Compound, Symmetry, System, experiment, Functional, Remark, Result
ordered Hf₀.₇₅Ti₀.₂₅Si, "Cmmm, no. 65", -, -, MACE-MPA-0 (machine-learned potential), -, formation energy -0.5 eV/atom
A-type Lu₂O₃, -, "biaxial ε∥ = -1.5%, (0001) plane", unstrained Lu2O3 (I213): volume = 13.94 Å³/atom (diffraction), LAK, -, V/N 13 Å3/atom
Fe₂Co₃Ag₃ intermetallic, "P4mm, no. 99", uniaxial [001] strain of -0.75%, -, GGA-PBEsol, -, total magnetic moment per atom 1.3 Bohr magnetons per atom
Ge2CO6, C222, at 5 GPa, -, AM05, -, electron effective mass m* 0.50 m0
BaPd₂Sb₂ (barium palladium antimonide), "P4/mmm, no. 123", "biaxial ε∥ = +1%, (001) plane", -, DFT-LDA, -, calculated bandgap 0.0 eV
AsSbSeTe₂, "R3m, no. 160", -, -, DFT-LDA, -, calculated bandgap 0.3 eV
ordered Sn₀.₅Ge₀.₅, "Pmna, no. 53", "biaxial ε∥ = -0.5%, (001) plane", -, GGA-PBEsol, -, V/N 28 Å3/atom
AgTl₂CrF₆ (silver thallium chromium fluoride), "Fm3̄m, no. 225", -, -, PBE+U, -, unit-cell parameter a 8.795 Å
Cs₂TaNbO₆ (cesium tantalum niobium oxide), "Fm3̄m, no. 225", -, -, SCAN, -, electron effective mass m* 0.43 m0
La₂LuAlO₆ (lanthanum lutetium aluminum oxide), "Cm, no. 8", -, -, SevenNet-l3i5 (machine-learned potential), without LO-TO splitting, highest Γ-point phonon frequency 593 cm^-1
ordered Ga₀.₅Al₀.₅N, "Cm, no. 8", -, -, GLLB-SC, -, calculated bandgap 4.4 eV
CoF₂ (cobalt fluoride), "P4₂/mnm, no. 136", "biaxial ε∥ = -2.4%, (001) plane", -, r²SCAN, -, calculated bandgap 1.7 eV